Calculated properties

Compound	Symmetry	Functional	Mean atomic volume [Å³ per atom]	measured
Au3BiSe4	I-42m	PBEsol	27.0	-
wurtzite zinc telluride	-	Stillinger-Weber (force field)	28.4	volume = 27.59 Å³/atom (diffraction)